formula  symmetry  system  functional  remark  computed electronic band gap [eV]  experiment
NiTe2  R-3m  -  rVV10  -  0.00  NiTe2 (P-3m1): band gap 0 eV (a metal, no gap)
LaMnGe  P4/nmm  -2% uniaxial strain along [001]  r2SCAN  doubtful: it relaxed to a cell whose proportions differ from the given one's by over 8%  0.00  -
Ta2VW3  No. 123  -  HSE06  -  0.00  -
chalcopyrite CuGaTe2  I-42d  +1% uniaxial strain along [110], other dimensions held  GW (G₀W₀@PBE)  -  0.90  unstrained CuGaTe2 (chalcopyrite, I-42d): band gap 1.23 eV
SbSeBr  P63mc  -  HSE06+D3  -  1.46  SbSeBr (SbSI type, Pnma): band gap 1.84 eV
Ag2CuAl2  No. 107  -  HSE06  -  0.00  -
In5AlAs2P4  No. 1  +1% biaxial strain in the (010) plane  r2SCAN  -  1.03  -
BaTiAs2O8  No. 12  -  DD-PBE0  -  5.32  -
SrPbMgH6  No. 156  -  AM05  -  1.35  -
chalcopyrite CdSnP2  I-42d  -1% biaxial strain in the (100) plane  B3PW91  -  1.50  unstrained CdSnP2 (chalcopyrite, I-42d): band gap 1.17 eV (298 K, direct)
KTlAu2I4  I222  -3.6% biaxial strain in the (010) plane, other dimensions held  MN12-SX  -  3.36  -
C8H7NSe2  No. 4  -  HISS  -  2.31  -
NS2  No. 102  at 2 GPa  TASK  -  1.55  -
aluminium diboride  No. 191  on the lattice of MgB2  PBEsol  -  0.00  -
hexagonal strontium nickelate  -  -  PBEsol+DMFT  -  1.96  -
Ba2Cd4InSi3  No. 115  on the lattice of Ba2Ag4InSi3  HSE06  -  0.00  -
RbAuCl4  C2/c  -  LDA  -  1.70  optical gap 2.37 eV (layered ABX4 type, monoclinic, powder absorption spectroscopy)
BiTaO4  Cmc21  -  HSE06  -  4.08  BiTaO4 (P-1): band gap 3.06 eV (powder, UV-vis diffuse reflectance)
Ba6Pt5O15  R32  on the lattice of Ba6Ni5O15  vdW-DF2  doubtful: a missing or small moment may come from starting with too little spin, or none  0.00  -
Ti3Ni2AgAl15  Cm  -  PBEsol  -  0.00  -
Sc4Ga3Ge  No. 25  -  PBEsol  -  0.00  -
Ru3CoAl4  No. 139  +1.5% biaxial strain in the (110) plane  HSE06  -  0.00  -
C4H4O2  P-1  at 2 GPa  DSH  -  7.12  -
RbTlIn2Cl4  P2/m  -  LDA (VWN)  -  1.86  -
Ga3Al2P2Sb3  No. 119  +3% shear strain between [110] and [001]  PBEsol  -  0.16  -
C11H17NO3  No. 1  -0.75% uniaxial strain along [001]  HSE06+D3(BJ)  -  5.67  -
C4H6O2  No. 43  at 2 GPa  HSE06+D3  -  6.21  -
Rb2YBiS4  No. 10  -  HSE06  -  2.74  -
Cs2TiF2Br4  No. 12  -  HSE06  -  2.71  -
Si5Ge3Sn2  No. 8  -1.5% uniaxial strain along [001]  PBEsol  doubtful: the gap is so narrow that the bands may be crossed or inverted  0.04  -
Ga5AlN3P3  Cm  -  r2SCAN  -  0.41  -
Pb3P2O8  No. 12  -  HSEsol  -  4.51  -